DFT results

Compound & Space group & Case & Functional & Remark & Computed band gap [eV] & experimental value \\
\hline
C2N2 (dicyanogen) & Pbca & at 2 GPa & HSE06+D3 & - & 5.77 & - \\
Al2NP & Pmm2 & - & MVS & - & 0.00 & - \\
Nb-Mo-Zn compound Nb2MoZn & P4/mmm & - & M06-SX & - & 0.00 & - \\
ZrRhP (zirconium rhodium phosphide) & F-43m & - & PBEsol+SOC & - & 1.39 & - \\
1T-hafnium diselenide & P-3m1 & - & rev-vdW-DF2 & - & 0.34 & band gap 1.1 eV \\
Cd-Y-Ag compound CdY2Ag & P4/mmm & biaxial ε∥ = +1.2%, (001) plane & HSE06 & - & 0.00 & - \\
LaNi2SbAs & Cmcm & - & r2SCAN & - & 0.00 & - \\
CdPb4S2Se3 & Imm2 & in the unit cell of CdHg4S2Se3 & AM05 & - & 0.00 & - \\
beta-molybdenum monoboride & - & biaxial ε∥ = +3.6%, (100) plane & HSE06 & - & 0.00 & unstrained MoB (β, Cmcm): band gap 0 eV (metallic, no gap) \\
KCl (potassium chloride) & - & in the unit cell of TlCl & LDA & - & 4.90 & unstrained KCl (Fm-3m): band gap 8.7 eV (single crystal, direct) \\
Nb-Ni-Al compound NbNi2Al & P63/mmc & - & PBEsol & - & 0.00 & NbNi2Al (Fm-3m): band gap 0 eV (a metal, no gap) \\
Ga3Al2As3P2 & Cm & +2.25% shear strain between [001] and [010] & GW (G0W0 from PBEsol) & - & 1.79 & - \\
Ta3NbCo4Ge4 & P-43m & +0.5% uniaxial strain along [110] & HSE06 & - & 1.73 & - \\
Mg-Y-Lu-In compound Mg2Y2LuIn & P-3m1 & biaxial ε∥ = -1.5%, (0001) plane & BLYP & - & 0.00 & - \\
Ga3AlP3As & Cm & - & MS2 & - & 1.72 & - \\
cadmium dolomite (CdMgC2O6) & - & - & HSEsol & - & 5.69 & - \\
CaIn2Se4 (calcium indium selenide) & I422 & - & DD-r2SCANH & - & 2.85 & - \\
Ir-Co-Al compound Ir2CoAl4 & R-3m & - & rev-vdW-DF2 & - & 0.00 & - \\
Pt-Ag compound PtAg8 & I4/mmm & - & HSE06 & - & 0.00 & - \\
Au-In-Sn compound Au2InSn3 & P-4m2 & - & SOGGA & - & 0.00 & - \\
BeZnSTe & R3m & - & HSE06 & - & 1.76 & - \\
CaMnRhP2 & I-4m2 & - & SG4 & - & 0.00 & - \\
Cu2PS4 & I-42m & +2.4% biaxial strain in the (001) plane, other dimensions held & HSE06 & doubtful: it relaxed to a cell whose proportions differ from the given one's by over 8% & 0.00 & - \\
Ruddlesden–Popper cesium tetrachlorocadmate & - & - & MN12-SX & - & 4.51 & Cs2CdCl4 (Ruddlesden-Popper n=1, I4/mmm): optical gap 4.91 eV (nanostructure, 11 nm, diffuse reflectance UV-vis) \\